| Crystal | Space group | System | Functional | Remark | Mean atomic volume [Å³ per atom] | experiment |
|---|---|---|---|---|---|---|
| In2NAs | No. 156 | -1.5% isotropic strain within the (10-10) plane | PET-MAD-S 1.6 (machine-learned potential) | - | 21.1 | - |
| Cd6HgSe3Te4 | R3m | - | SevenNet-l3i5+D3(BJ) (machine-learned potential) | - | 32.2 | - |
| In3Al3Co4Mn2 | No. 139 | - | HISS | doubtful | 15.7 | - |
| half-Heusler BiPdSc | - | - | GGA-PBEsol | - | 22.1 | - |
| D022 NbAl3 | I4/mmm | -0.5% uniaxial strain along [100] | MS-B86bl | - | 15.9 | - |
| W | Im-3m | - | WC | - | 15.8 | volume 15.85 Å³/atom (diffraction) |
| TeSO6 | No. 148 | - | r²SCAN | - | 9.5 | - |
| Sc2MgSe | No. 166 | - | r²SCAN | - | 23.0 | - |
| HfCu2As2 | No. 164 | - | r²SCAN | - | 16.9 | - |
| Ga3AlP2AsSb | No. 25 | - | GGA-PBEsol | - | 22.7 | - |
| CdGe2As2 | R-3m | - | BEEF-vdW | - | 22.7 | - |
| Ti8Mo2NiPt | I4/mmm | +0.75% biaxial strain in the (100) plane | r²SCAN | - | 15.8 | - |
| YbHgSn | P63mc | +1% biaxial strain in the (0001) plane | GGA-PBEsol | - | 25.1 | - |
| In6P2As3Sb | P3m1 | - | GFN1-xTB (tight binding) | - | 28.4 | - |
| indium orthoniobate (InNbO4) | No. 12 | - | GGA-PBEsol | - | 14.2 | InNbO4 (P2/c): volume 11.96 Å³/atom (diffraction) |
| ZnPbS2 | No. 31 | P = 1 GPa | HSE | - | 25.9 | - |
| PbGeTe4 | I422 | +0.5% biaxial strain in the (001) plane | LDA | - | 29.5 | - |
| Pd2Pt | No. 164 | - | PET-OMAD-S (machine-learned potential) | - | 14.7 | - |
| Rb2CuF5 | P4/mmm | - | r²SCAN | not the ground state | 18.3 | - |
| Mg3Te2S | No. 9 | - | vdW-DF-cx | - | 30.2 | - |
| PdZrBa2O6 | No. 225 | - | GGA-PBEsol | - | 13.5 | - |
| AlMo | No. 227 | - | r²SCAN | - | 14.9 | - |
| SnAl3Ba2 | No. 25 | - | PET-OMat-S (machine-learned potential) | - | 32.3 | - |
| InAlGaBP4 | No. 6 | - | LDA | - | 18.7 | - |
| Ga3AlAs2Sb2 | P3m1 | - | GGA-PBEsol | - | 25.6 | - |
| AlWO4 | No. 12 | +0.5% isotropic strain within the (010) plane | PET-OMat-S+D3(BJ) (machine-learned potential) | doubtful | 10.5 | unstrained AlWO4 (C2/m): volume 9.78 Å³/atom (diffraction) |
| Ni6VTi | No. 65 | - | SOGGA | - | 11.0 | - |
| Ga2Ag3Ca | No. 65 | - | r²SCAN | - | 19.5 | - |
| In5P4Sb | Cm | - | HSEsol | - | 26.6 | - |
| InZnCuTi | No. 216 | - | MACE-MPA-0 (machine-learned potential) | - | 15.9 | - |
| LaY3O6 | Cm | - | PET-OMat-S (machine-learned potential) | - | 14.6 | - |
| GeSi3 | No. 9 | +1.5% axial strain in the [100] direction | GGA-PBEsol | - | 18.7 | - |